Computed values

We ran GGA-PBEsol on C$_4$Ge$_2$Sn$_3$V$_3$ (space group Pmm2) and found that its volume per atom is 17 Å³/atom.
When Ba$_3$Ge$_4$ (space group Immm) (under 3 GPa pressure) is calculated with GGA-PBEsol, the volume per atom is 28 Å³/atom. Experimentally, Ba3Ge4 (Cmmm) at ambient pressure has a volume of 31.12 Å³/atom (diffraction).
We ran HSE on AlPRb (space group C2/m) and found that its volume per atom is 26 Å³/atom.
We ran optPBE-vdW on As$_2$CaCu$_2$Mg (space group P$\bar{3}$m1) and found that its volume per atom is 19 Å³/atom.
When Cu$_2$MnPt (space group P4/mmm) (under 5 GPa pressure) is calculated with DFT-LDA, the volume per atom is 12 Å³/atom.
When PtSi$_4$Ti$_2$Zr (space group Pm) (-0.8% (001) biaxial strain) is calculated with r²SCAN, the volume per atom is 16 Å³/atom.
When barium aluminum sulfide (space group I422) is calculated with HSE, the volume per atom is 26 Å³/atom.
When ZnGeAs2 (space group Pmm2) is calculated with GGA-PBEsol, the volume per atom is 22 Å³/atom. Experiment gives ZnGeAs2 (I-42d) a volume of 22.40 Å³/atom (diffraction).
When Ag$_3$As$_2$CsRb$_2$ (space group R$\bar{3}$m) is calculated with HSE, the volume per atom is 32 Å³/atom.
We ran GGA-PBEsol on As$_2$Ga$_3$N (space group I$\bar{4}$m2) (+0.8% (001) biaxial strain) and found that its volume per atom is 18 Å³/atom.
When AuF$_5$In (space group P4/n) is calculated with r²SCAN+D3(BJ), the volume per atom is 15 Å³/atom.
We ran PET-MAD-S 1.6 (machine-learned potential) on Hg$_5$Se$_5$TeZn (space group P3) (+2% (0001) biaxial strain) and found that its volume per atom is 30 Å³/atom.
We ran HSE06+D3 on C$_{12}$H$_8$O$_2$S (space group C2/c) (under 1 GPa pressure) and found that its volume per atom is 10 Å³/atom. As measured, C12H8O2S (C2/c) at ambient pressure has a volume of 10.61 Å³/atom (173 K, diffraction).
When AlHfTa (space group P6$_3$/mmc) is calculated with TPSS, the volume per atom is 18 Å³/atom.
We ran r²SCAN on Ag$_2$CuLi$_3$ (space group Amm2) and found that its volume per atom is 15 Å³/atom.
When CuFe$_3$Ni$_7$Pt (space group Pmmm) is calculated with r²SCAN, the volume per atom is 11 Å³/atom.
We ran PET-OMat-S (machine-learned potential) on CuCo2Sn2 (space group Pmma) and found that its volume per atom is 16 Å³/atom.
When chalcopyrite copper gallium disulfide is calculated with HSE, the volume per atom is 19 Å³/atom. When it is measured, the volume is 18.72 Å³/atom (diffraction).
When AlB2-type molybdenum diboride is calculated with PET-OMAD-S (machine-learned potential), the volume per atom is 9 Å³/atom. Experimentally, MoB2 (P6/mmm) has a volume of 8.14 Å³/atom (diffraction).
When BrLu$_3$O$_4$ (space group P4/mmm) is calculated with r²SCAN, the volume per atom is 16 Å³/atom.
We ran optB88-vdW on Pb$_2$Sb$_4$SiSn (space group I$\bar{4}$) (under 3 GPa pressure) and found that its volume per atom is 28 Å³/atom.
We ran r²SCAN on hexagonal V2GaC (space group P63/mmc, #194) (+0.5% uniaxial strain along [1-100]) and found that its volume per atom is 12 Å³/atom.
When AsAuSe (space group P2$_1$/m) (under 4.5 GPa pressure) is calculated with r²SCAN, the volume per atom is 20 Å³/atom.
When SrCuSeF (space group P4/nmm) is calculated with PET-MAD-S 1.6 (machine-learned potential), the volume per atom is 18 Å³/atom. Experiment gives it a volume of 18.25 Å³/atom (diffraction).